PBEsol gives Fe2MnPt3Ni2 (Pmmm, no. 47) a crystallographic density Dx of 14.03 g/cm3, a mean distance to the closest neighbouring atom of 2.612 Å, a lattice parameter along the a axis of 3.734 Å, a unit-cell edge length b of 3.765 Å, a cell parameter along the c axis of 7.321 Å and a mean bond length between the Mn site and its 12 nearest neighbours of 2.627 Å.
PBE+D3(BJ) predicts that zirconium ditelluride (P-3m1, no. 164) (4 GPa) has a lowest ω_opt(Γ) (< 0 if imaginary) of 107.3 1/cm.
PBE gives GaVC2 (P3m1, no. 156) (uniaxial [0001] strain of +4.5%) a computed band-gap energy of 0.00 eV.
r2SCAN gives Sr3Hf3Al2C2 (P-4m2, no. 115) a mean density of states in a window of roughly ±0.2 eV centred on EF of 0.311 states/eV per atom.
PBE gives MnCo2 (P-3m1, no. 164) a formation energy per atom of 0.10 eV atom⁻¹.
PET-OMat-S (machine-learned potential) gives ZrGeSi2O8 (P3m1, no. 156) a mean atomic volume of 21.3 Å³ per atom.
PBE predicts that SnSi3C4 (P-43m, no. 215) (uniaxial [111] strain of -0.8%) has a mean atomic volume of 11.7 Å³ per atom.
PBEsol gives Ir2GeSi (Pmn21, no. 31) a mean atomic volume of 14.7 Å³ per atom.
HSE06@PBE gives 6H-ZnS (P63mc) (+1.6% biaxial strain in the (0001) plane, other dimensions held) a computed direct band gap of 3.225 eV. Experiment gives unstrained ZnS (6H, P63mc) a band gap of 3.84 eV.
PBEsol gives Cu2AuIn (F-43m) (at 16 GPa) a lattice parameter along the a axis of 6.065 Å, a crystallographic density Dx of 13.07 g/cm3, a mean distance to the closest neighbouring atom of 2.626 Å, a shortest bond length from In to its first coordination sphere of 2.626 Å, a longest center-to-vertex distance in the In coordination polyhedron of 2.626 Å and a change in cell volume of -8.852 %.
PBE predicts that RbLaGe2O6 (P4/mmm, no. 123) has a mean density of states in a window of roughly ±0.2 eV centred on EF of 0.012 states/eV per atom.
MACE-MPA-0 (machine-learned potential) gives Ti4C3 (R3m) (-1% uniaxial strain along [0001]) a ΔE vs. the undeformed cell of 0.974 meV atom⁻¹ and a longitudinal stress in uniaxial tension (+) or compression (−) of -2.649 GPa.
PBEsol predicts that ScInN2 (C2/m, no. 12) has a computed direct band gap of 1.224 eV.
r2SCAN+D3(BJ) predicts that cubic rubidium zinc fluoride (ε_biax = +1.5% in the (111) plane) has a lowest ω_opt(Γ) (< 0 if imaginary) of 118.8 1/cm, an average high-frequency dielectric constant of 2.393, an isotropically averaged refractive index n(λ → ∞) of 1.547 and a refractive index difference ne − no of -0.003. Experimentally, unstrained RbZnF3 (Pm-3m) has a refractive index of 1.508 (powder, at 589 nm, grain immersion).
HSE06 predicts that cubic cesium lead chloride has a computed band-gap energy of 2.92 eV.
PET-OMat-S (machine-learned potential) gives ilmenite-type zinc metagermanate (R-3, no. 148) a Hill shear modulus of 49.48 GPa, a VRH-averaged elastic modulus E of 134.8 GPa, a stiffness matrix element C11 of 322.8 GPa, a stiffness matrix element C12 of 140.2 GPa, a stiffness matrix element C13 of 81.43 GPa and a stiffness matrix element C33 of 241.5 GPa.
r2SCAN+rVV10 predicts that Fe2Co3Ag3 (P4mm, no. 99) (uniaxial [001] strain of -0.75%) (remark: doubtful) has a degree of spin polarisation around EF of -66.74 %.
vdW-DF-cx predicts that ZrTaGe2 (R-3m) has a mean density of states in a window of roughly ±0.2 eV centred on EF of 0.553 states/eV per atom and a mean magnitude of the group velocity on the Fermi surface of 4.417 10⁵ m/s.
PBEsol gives PbSi2 (I-4m2, no. 119) (keeping the SnSi2 lattice) (remark: doubtful) a mean density of states in a window of roughly ±0.2 eV centred on EF of 0.067 states/eV per atom.
vdW-DF-C09 predicts that BiLaO3 (R3c) has a computed direct band gap of 3.159 eV.
HSE06 predicts that Ga2TeS (P-6m2) has a computed band-gap energy of 0.68 eV.
PBE gives Mn2SeTe (P-6m2, no. 187) (ε_biax = +1% in the (11-20) plane) (remark: doubtful) a mean density of states in a window of roughly ±0.2 eV centred on EF of 0.082 states/eV per atom.
PBE+D3 predicts that InGaP2 (P3m1, no. 156) (P3m1-ordered, unlike-pair fraction 38%) has a computed band-gap energy of 0.79 eV. Experimentally, InGaP2 (alloy, F-43m) has a band gap of 1.9 eV (295 K).
LDA gives RePtSb (F-43m, no. 216) a magnetic moment per atom of 0.24 Bohr magnetons per atom.
Stillinger-Weber (force field) predicts that HgCd2SeTe2 (P3m1, no. 156) has a stiffness matrix element C44 of 18.41 GPa.
r2SCAN predicts that La3NbO7 (Cmcm, no. 63) has a lattice parameter along the a axis of 11.18 Å, a unit-cell edge length b of 7.556 Å, a cell parameter along the c axis of 7.777 Å, a crystallographic density Dx of 6.283 g/cm3, a mean distance to the closest neighbouring atom of 2.159 Å and a shortest bond length from Nb to its first coordination sphere of 1.992 Å. As measured, it has a = 11.167, b = 7.629, c = 7.753 Å (diffraction, on the paper's own axes).
PBE+D3(BJ) gives Ga2B3N4As (R3m, no. 160) (ε_biax = -1.2% in the (0001) plane) a mean atomic volume of 9.2 Å³ per atom.
LDA predicts that GaInSb2 (P3m1) (remark: doubtful) has a mean density of states in a window of roughly ±0.2 eV centred on EF of 0.029 states/eV per atom.
PBE gives YCo9Si2 (I41/amd) a highest spin moment of any atom of 1.120 Bohr magnetons.
PBE gives cubic double perovskite strontium gallium tantalate a formation energy per atom of -2.80 eV atom⁻¹.
PBE+D3(BJ) gives WSeS (P-6m2) a crystallographic density Dx of 8.772 g/cm3, a mean distance to the closest neighbouring atom of 2.462 Å, a lattice parameter along the a axis of 3.215 Å, a cell parameter along the c axis of 24.94 Å and a mean bond length between the W site and its 6 nearest neighbours of 2.472 Å.
PBEsol predicts that SnSi2C3 (P3m1) (-3% biaxial strain in the (0001) plane) has a computed band-gap energy of 0.00 eV.